Simulation summary

With DFT-PBE, we obtain for CaO (calcium oxide) (remark: without LO-TO splitting) a highest zone-center phonon of 257 cm-1. In experiments on it, the highest zone-centre phonon is 311 cm⁻¹.